First-principles data

At the PBEsol level, Au4CuGa (No. 65) shows a volume per atom of 16 Å^3/atom.

At the PBEsol level, WRu2Co (Pmm2) shows a volume per atom of 13 Å^3/atom.

According to r²SCAN, WC-type zirconium monotelluride (under uniaxial strain of -1.5% in the [1-100] direction) has a volume per atom of 24 Å^3/atom. As measured, unstrained ZrTe (P-6m2) has a volume of 23.63 Å³/atom (diffraction).

According to PBEsol, Hf3ZrNi4Ga2Sb2 (No. 5) (under uniaxial strain of +1.2% in the [001] direction) has a volume per atom of 18 Å^3/atom.

According to r²SCAN, V2CrMn3 (No. 166) has a volume per atom of 12 Å^3/atom.

According to HSE06, Pd6AuCu2Sn3 (Pmmm) (-1.5% biaxial strain in the (010) plane) has a volume per atom of 16 Å^3/atom.

At the r²SCAN level, Pd3Pt3Ge8 (No. 10) shows a volume per atom of 18 Å^3/atom.

At the PBEsol level, Ag4Au5Pd (No. 10) shows a volume per atom of 17 Å^3/atom.

At the r²SCAN level, Ba8Cu3Ag3Zn2 (No. 1) shows a volume per atom of 35 Å^3/atom.

According to optB88-vdW, NbRu3 (No. 139) (under uniaxial strain of -1.2% in the [001] direction) has a volume per atom of 15 Å^3/atom.

At the rev-vdW-DF2 level, TiRuBr6 (No. 162) ((0001) plane strained biaxially by +1%) shows a volume per atom of 28 Å^3/atom.

According to r²SCAN, niobium diarsenide (No. 12) ((001) plane strained biaxially by +1.2%) has a volume per atom of 19 Å^3/atom. Measurements on unstrained NbAs2 (C2/m) find a volume of 18.01 Å³/atom (295 K, diffraction).